DFT results

According to r2SCAN meta-GGA, Co2Si (dicobalt silicide) in I4/mcm, no. 140 has a volume of 11.0 Å3/atom. As measured, Co2Si (Pnma) has a volume of 10.89 Å³/atom (diffraction).
At the r2SCAN meta-GGA level, Nb5B3 in Cmcm, no. 63 shows a volume of 13.1 Å3/atom.